Simulation summary

At the LDA level, In5AlSb3As3 (P3m1) shows a cell volume per atom of 29.4 A^3/atom. According to r2SCAN+D3(BJ), SNF (P-421c) (at 3 GPa) has a cell volume per atom of 12.6 A^3/atom. According to PBEsol, Cu4As6N12O (I-43m) (external pressure of 12 GPa) has a cell volume per atom of 11.8 A^3/atom. According to SG4, In5P2Bi2Sb (C2) (-1.5% biaxial strain in the (001) plane) has a cell volume per atom of 31.0 A^3/atom. At the PET-OMat-S (machine-learned potential) level, Hf2NbCo9 (R-3m) shows a cell volume per atom of 12.7 A^3/atom. At the HSE12s level, Pd5Pt (P-62m) shows a cell volume per atom of 14.9 A^3/atom. Measurements on unstrained AuCu (P4/mmm) find a volume of 14.39 Å³/atom (diffraction). At the EAM (force field) level, AuCu I (-4.5% (100) biaxial strain) shows a cell volume per atom of 14.0 A^3/atom. At the HSE06 level, ordered Hg0.5Zn0.5S0.5Se0.5 (P63mc) shows a cell volume per atom of 24.5 A^3/atom. At the r2SCAN+rVV10 level, ScNi2Pt2Au (Imm2) (+0.8% (001) biaxial strain) shows a cell volume per atom of 14.9 A^3/atom. At the MACE-MPA-0 (machine-learned potential) level, Tl2HgSnS4 (C2) shows a cell volume per atom of 28.9 A^3/atom. Measurements on unstrained BaTiO3 (P4mm) find a volume of 12.86 Å³/atom (diffraction). According to PBEsol, tetragonal BaTiO3 (P4mm) (uniaxial [110] strain of -2.4%) has a cell volume per atom of 12.6 A^3/atom. At the rev-vdW-DF2 level, Mo3ReS6Te2 (Imm2) shows a cell volume per atom of 19.5 A^3/atom. At the HSE03+SOC level, Nb2NiPt (Pmm2) (external pressure of 2 GPa) shows a cell volume per atom of 15.0 A^3/atom. Experiment gives Cd2SnO4 (Pbam) a volume of 12.51 Å³/atom (diffraction). At the MACE-MPA-0 (machine-learned potential) level, Cd2SnO4 (C2/m) shows a cell volume per atom of 14.0 A^3/atom. According to PBEsol, Rh3Zn2In (P4/mmm) has a cell volume per atom of 14.1 A^3/atom. At the r2SCAN level, ordered Sn1.5Si1.5C4 (R3m) (external pressure of 4.5 GPa) shows a cell volume per atom of 11.9 A^3/atom. According to r2SCAN, Pd5PbAs (P4/mmm) has a cell volume per atom of 16.8 A^3/atom. At the r2SCAN level, CaHgAs (C2/m) shows a cell volume per atom of 25.7 A^3/atom. At the LDA level, NaHf2N3 (P-3m1) shows a cell volume per atom of 12.1 A^3/atom. According to BEEF-vdW, CaLaY2Te4 (P2/m) has a cell volume per atom of 31.7 A^3/atom. According to r2SCAN, Ta2OsIr2NiZn2 (P-4m2) (remark: doubtful: it relaxed to a cell whose proportions differ from the given one's by over 8%) has a cell volume per atom of 14.5 A^3/atom. According to PBEsol, TiW2MoCo8 (P3m1) has a cell volume per atom of 11.6 A^3/atom. At the PET-MAD-S 1.6 (machine-learned potential) level, NbW2Re4 (I4mm) shows a cell volume per atom of 15.5 A^3/atom. In experiments on NbSi2 (P6222), the volume is 14.60 Å³/atom (diffraction). At the LDA level, C11b NbSi2 shows a cell volume per atom of 14.4 A^3/atom. According to r2SCAN, Fe4IrNiGe2 (P-4m2) (remark: doubtful: it relaxed to a cell whose proportions differ from the given one's by over 8%) has a cell volume per atom of 12.4 A^3/atom. At the LDA level, CdZn4O5 (Immm) shows a cell volume per atom of 10.0 A^3/atom. At the rMS-RPBEl level, FePt2Ni (P4/mmm) (+0.75% biaxial strain in the (001) plane) shows a cell volume per atom of 13.4 A^3/atom. At the SevenNet-l3i5+D3(BJ) (machine-learned potential) level, LaFCl2 (P63/mmc) (-1.6% (0001) biaxial strain) shows a cell volume per atom of 23.2 A^3/atom. According to BEEF-vdW, TaB12 (Fm-3m) has a cell volume per atom of 7.6 A^3/atom. According to r2SCAN, FePd3 (P4/mmm) has a cell volume per atom of 14.4 A^3/atom. At the PET-OMat-S (machine-learned potential) level, Y2Ag4In3 (P-3m1) shows a cell volume per atom of 22.1 A^3/atom. At the PET-OMat-S (machine-learned potential) level, CuInSnTeSe3 (P1) (uniaxial [010] strain of +2.4%) shows a cell volume per atom of 29.3 A^3/atom.